First-principles data

- CuCo3Cr4O12 (R3, No. 146): PBE+U length of lattice vector a 10.38 Å, c lattice constant 6.504 Å
- hexagonal Ni2In (P63/mmc), at 6 GPa: DFT-r2SCAN volumetric strain -3.479 %
- Al2PSb (R3m, No. 160), biaxially strained by -1.5% in the (10-10) plane, cell otherwise fixed: LDA (VWN) computed bandgap energy 0.30 eV
- W4SeS7 (Cm, No. 8), biaxial ε∥ = -2.4%, (100) plane: GFN1-xTB (tight binding) (remark: doubtful) average electron effective mass 0.61 m0
- rock-salt GaN: DFT-PBE mean electronic dielectric constant ε∞ 8.643, n_avg (long-wavelength limit, mean over directions) 2.940, birefringence Δn (ne − no) 0.000 [expt.: GaN (P63mc): electronic permittivity 5.35; GaN (wurtzite, P63mc): refractive index 2.29 (at 1240 nm)]
- TiSiC2 (P-4m2): DFT-PBE bulk modulus B0 184 GPa
- Li3BiSe3 (R3c): DFT-PBEsol εs 13.6
- L10 MnNi, at 3 GPa: DFT-r2SCAN (remark: doubtful: the run may have ended in a false, metastable or unconverged electronic or spin state) volume per atom 11.8 Å³ per atom [expt.: MnNi (P4/mmm) at ambient pressure: volume 11.89 Å³/atom (diffraction)]
- hexagonal LaCl3, biaxial ε∥ = -0.8%, (0001) plane: HSE06@PBE computed smallest valence-to-conduction band gap at the same k-point 6.770 eV [expt.: unstrained LaCl3 (P63/m): optical gap 6.53 eV (10 K, luminescence excitation spectrum)]
- Ca2Ni7P4 (Pmn2_1, No. 31): DFT-PBE volume per atom 13.5 Å³ per atom [expt.: volume 13.61 Å³/atom (diffraction)]
- HfZrCN (Pmn2_1, No. 31): DFT-r2SCAN DOS within ~0.4 eV of EF 0.299 states/eV per atom
- CdV2P2O10 (Fdd2, No. 43): PBE+U length of lattice vector a 11.58 Å, lattice parameter b 16.26 Å, c lattice constant 7.277 Å [expt.: a = 11.571, b = 15.88, c = 7.138 Å (diffraction, on the paper's own axes)]
- Zn5S4Se (I-4m2, No. 119): mBJ computed smallest valence-to-conduction band gap at the same k-point 3.399 eV
- In3Al3PAs5 (Cm): DFT (LDA) computed smallest valence-to-conduction band gap at the same k-point 0.595 eV
- InGaP2 (P3m1), -1.5% biaxial strain in the (10-10) plane: GFN1-xTB (tight binding) volume per atom 23.7 Å³ per atom
- CrMoN2 (P6_3/mmc, No. 194): optB88-vdW DOS within ~0.2 eV of EF 0.660 states/eV per atom
- SnGe3SeTe3 (Cm, No. 8), biaxially strained by +2% in the (001) plane, cell otherwise fixed: DFT-PBE hole conductivity effective mass (directional harmonic mean) 0.302 m0, strain energy 6.150 meV/atom, avg. in-plane stress (+ = tension) 1.736 GPa
- HfGe2SiO8 (C2): mBJ (remark: doubtful) hole conductivity effective mass (directional harmonic mean) 5.234 m0
- LiZnPS4 (I-4), at 2 GPa: DFT-PBEsol computed smallest valence-to-conduction band gap at the same k-point 2.952 eV
- CdAl2S4 (Fd-3m), on the lattice of ZnAl2S4: DFT-PBEsol average nearest-neighbor distance 2.370 Å, ⟨dNN⟩ (Cd site, 4-fold coordination) 2.394 Å
- NiSi (P63/mmc), started as NiAs type: DFT-PBE DOS within ~0.2 eV of EF 0.447 states/eV per atom, average electron speed at the Fermi level 7.049 10⁵ m/s, modulus of rigidity (Hill average) 44.55 GPa, E_VRH 122.5 GPa, energy per atom referenced to the P213 structure 1.73 meV/atom, Hill-averaged Poisson ratio 0.375 [expt.: NiSi (Pnma): Young's modulus 132 GPa (average for polycrystalline thin film)]
- Cu2OSe (P-4m2, No. 115): PBE+D3(BJ) (remark: doubtful: it includes the strain energy of another functional's geometry) ΔHf -0.22 eV per atom
- InAs: PBE+D3(BJ) (remark: without LO-TO splitting) ω_max(Γ) 211 1/cm [expt.: highest zone-centre phonon 218.7 cm⁻¹ (zinc blende, 300 K, micro-Raman backscattering)]
- ZnCdSn4O6 (Cm, No. 8), biaxial ε∥ = -0.75%, (010) plane: DFT-PBE length of lattice vector a 9.824 Å, lattice parameter b 5.500 Å, c lattice constant 8.530 Å, theoretical density 5.865 g/cm^3, average nearest-neighbor distance 2.159 Å, minimum first-shell distance around O 2.106 Å
- Na2SrGeS4 (I-42m, No. 121), under uniaxial strain of -1.5% in the [001] direction: DFT-PBEsol strain energy 1.029 meV/atom, stress along the uniaxial loading direction (positive for tension) -0.823 GPa
- Nb2C (P-3m1, No. 164), biaxially strained by +2.4% in the (0001) plane, cell otherwise fixed: DFT-PBE lowest zone-centre optic mode frequency (negative when imaginary) 138.0 1/cm
- InB2N3 (R32, No. 155): DFT-r2SCAN DOS within ~0.4 eV of EF 0.257 states/eV per atom
- SnGe4STe4 (R3m, No. 160), under uniaxial strain of +1.5% in the [11-20] direction: rev-vdW-DF2 strain energy 1.158 meV/atom, stress along the uniaxial loading direction (positive for tension) 0.945 GPa
- Zr2GeSiO8 (Cmm2, No. 35): DFT-PBE lowest zone-centre optic mode frequency (negative when imaginary) 29.79 1/cm, mean electronic dielectric constant ε∞ 4.816, n_avg (long-wavelength limit, mean over directions) 2.195
- Sn2GeSeTe2 (P3m1, No. 156), biaxial ε∥ = +1%, (0001) plane: DFT (LDA) strain energy 1.399 meV/atom, avg. in-plane stress (+ = tension) 0.811 GPa
- Li16Ta2P8O (R-3, No. 148): HSE06@PBE computed smallest valence-to-conduction band gap at the same k-point 2.610 eV
- LuInGa2O6 (Cm, No. 8): DFT-PBE ⟨dNN⟩ (Lu site, 6-fold coordination) 2.239 Å